DFT results

crystal	symmetry	system	functional	remark	calculated minimum direct band gap [eV]	lab value
cubic silver oxide	Pn-3m	-2.4% biaxial strain parallel to (001)	B3LYP	-	1.513	unstrained Ag2O (Pn-3m): band gap 1.46 eV
ZrPt3S4Se4	P2/m	-	rVV10	doubtful: the gap is so narrow that the bands may be crossed or inverted	0.469	-
ordered PbS0.2Se0.4Te0.4	Imm2	-	mBJ	-	0.778	-
low quartz (silica)	-	at 1.5 GPa	GW (G0W0 from PBE)	-	9.267	SiO2 (P42/mnm) at ambient pressure: optical gap 8.75 eV (single crystal, 290 K, optical absorption threshold)
Mg5Zn2O7	C2/m	+1.5% uniaxial strain along [010]	HSE06@PBE	-	5.324	-
2H-silicon carbide	-	B4-type starting model	HSEsol	-	4.999	SiC (cubic, F-43m): smallest direct gap 6.0 eV (300 K)
ordered Mg0.5Zn0.5O	P3m1	-	GW (G0W0 from PBEsol)	-	3.589	Mg0.5Zn0.5O (alloy, P63mc): band gap 4.5 eV (film)
Ba2LaTaO6	C2/m	-	PBEsol0	-	5.915	-
ordered Si0.5Ge0.5	I-4m2	uniaxial strain ∥ [110]: +2%	GW (G0W0 from PBE)	-	0.895	-
ordered Ga0.5Al0.5Se0.5S0.5	P3m1	-	r²SCAN+D3(BJ)	-	2.160	-
CdPbSSe	R3m	+1% biaxial strain parallel to (10-10)	HSE06@PBE	-	1.441	-
Sr2GaSbO6	P4/mmm	lattice fixed to that of Ba2GaSbO6	r2SCAN meta-GGA	-	1.463	-
GaBN2	R3m	-	WC	-	2.996	-
NaBa4Bi3O	I4/mcm	+3% uniaxial strain along [001]	HSE06@PBE	-	1.182	-
ordered WS0.5SeTe0.5	P3m1	-	HSE06@PBE	-	1.245	-
tetragonal PbTiO3	P4mm	-2.4% biaxial strain in the (001) plane	TPSS	-	2.524	-
zinc-blende cadmium selenide	-	-	GW (G0W0 from PBE)	-	1.109	band gap 1.7 eV (sphalerite, 300 K, direct)
GeSi2N4	Cc	uniaxial strain ∥ [010]: -0.8%	HSE06@PBE	-	4.916	-
AlScO3	P3m1	at 4.5 GPa	B3LYP	-	6.063	-
Li3PS2Se2	Fmm2	-4.5% uniaxial strain along [001]	HSE06@PBE	-	2.563	-
elpasolite cesium sodium lanthanum chloride	Fm-3m	-	HSE06@PBE	-	6.697	-
ordered W0.5Mo0.5S2	-	ultrathin sheet, biaxially strained in plane by +1.5%	GFN1-xTB (tight binding)	-	1.553	-
wurtzite tin carbide	-	+1.5% biaxial strain parallel to (0001)	optB88-vdW	-	0.520	-
Mg3SeTe2	P3m1	-	DFT-LDA	-	1.615	-
cubic perovskite yttrium orthoaluminate	-	at 5 GPa	GW (G0W0 from PBE)	-	5.304	-
GeSi7	Pmm2	+4.5% shear strain between [100] and [010]	AM05	-	0.439	-
NiSbS3	-	ultrathin sheet	DFT (PBE)	doubtful: the gap is so narrow that the bands may be crossed or inverted	0.425	-
Na3AsSe4	P-421c	-	PBE+D3(BJ)	-	0.485	-
antifluorite lithium oxide	-	at 12 GPa	WC	-	6.157	-
hexagonal tungsten trioxide	P6/mmm	+1% axial strain along [11-20] at fixed cross-section	HSE06@PBE	-	2.859	unstrained WO3 (P21/c): smallest direct gap 3.5 eV (direct optical gap, photoelectrochemical)
ordered W0.75Mo0.25S2	P-6m2	-1.5% biaxial strain parallel to (0001)	GFN1-xTB (tight binding)	-	1.277	W0.75Mo0.25S2 (alloy, P63/mmc): band gap 2.27 eV (1 layer, 300 K, scanning tunnelling spectroscopy)
tin disulfide (SnS2)	-	ultrathin sheet	DFT (PBE)	-	1.808	-